Computed values

Calculations on TiAl3Cu12 [Fmm2] (+0.5% uniaxial strain along [100]) with r²SCAN yield an average volume per atom of 12.2 Å³/atom. Calculations on tellurium(IV) oxide (TeO2) [No. 46] with r²SCAN yield an average volume per atom of 16.8 Å³/atom. As measured, TeO2 (P41212) has a volume of 14.66 Å³/atom (diffraction). Calculations on calcium zirconium trioxide (CaZrO3) [No. 63] with rigid-ion Morse (force field) yield an average volume per atom of 13.2 Å³/atom. In experiments on CaZrO3 (Pm-3m), the volume is 12.99 Å³/atom (diffraction). With rev-vdW-DF2, we obtain for Mn2Cl2BrI [No. 160] an average volume per atom of 26.0 Å³/atom. Calculations on NbMnRhAl [No. 216] with MACE-MPA-0 (machine-learned potential) yield an average volume per atom of 14.3 Å³/atom. Calculations on Cu2VGaO4 [No. 187] with PBEsol yield an average volume per atom of 10.8 Å³/atom. Calculations on BaCu6As2 [No. 123] with SevenNet-0 (machine-learned potential) yield an average volume per atom of 17.3 Å³/atom. Calculations on Zr2VSSe5 [No. 156] with r2SCAN+D3(BJ) yield an average volume per atom of 23.3 Å³/atom. Calculations on PtTiGeSi [No. 99] with r²SCAN yield an average volume per atom of 15.3 Å³/atom. Calculations on trinickel aluminide (Ni3Al) [No. 65] with BEEF-vdW yield an average volume per atom of 11.5 Å³/atom. Calculations on C7H4Cl2O [P21] with rVV10 yield an average volume per atom of 12.1 Å³/atom. As measured, it has a volume of 12.56 Å³/atom (120 K, diffraction). Calculations on Mg3Hg2S3Te2 [No. 119] with HSE06 yield an average volume per atom of 27.6 Å³/atom. With PBEsol, we obtain for YBiO4 [No. 141] ((001) plane strained biaxially by -0.8%) an average volume per atom of 15.2 Å³/atom. With MACE-MPA-0 (machine-learned potential), we obtain for Sc3As2Se [No. 12] (C2/m ordering) an average volume per atom of 20.6 Å³/atom. Calculations on C7BrF4N [No. 33] (P = 2 GPa) with r2SCAN+D3(BJ)+SOC yield an average volume per atom of 12.4 Å³/atom. In the lab, C7BrF4N (Pna21) at ambient pressure shows a volume of 14.34 Å³/atom (180 K, diffraction). Calculations on Nb2MoAl7Co [No. 8] with r2SCAN+rVV10 yield an average volume per atom of 15.0 Å³/atom. With PBEsol, we obtain for Fe7Ni9 [I4/mmm] (remark: not the ground state; doubtful: it relaxed to a cell whose proportions differ from the given one's by over 8%) an average volume per atom of 10.6 Å³/atom. With rev-vdW-DF2, we obtain for perfluoromethane (CF4) [No. 36] an average volume per atom of 13.6 Å³/atom. When CF4 (C2/c) is measured, the volume is 13.28 Å³/atom (diffraction). With PET-OMat-S (machine-learned potential), we obtain for B6PBi3Sb2 [No. 156] an average volume per atom of 18.6 Å³/atom. Calculations on Hg3SnZnTe5 [No. 160] with PBEsol yield an average volume per atom of 26.9 Å³/atom. With PBEsol, we obtain for MnAlB [No. 12] ((001) plane strained biaxially by +3.6%) an average volume per atom of 10.6 Å³/atom. With PBEsol, we obtain for SnGePb4 [No. 164] (P = 2 GPa) an average volume per atom of 34.9 Å³/atom. Calculations on Na3TeF [No. 221] ((001) plane strained biaxially by +0.5%) with revTPSS yield an average volume per atom of 20.7 Å³/atom. Calculations on carbonyl sulphide (COS) [No. 160] (P = 2 GPa) with rVV10 yield an average volume per atom of 17.5 Å³/atom.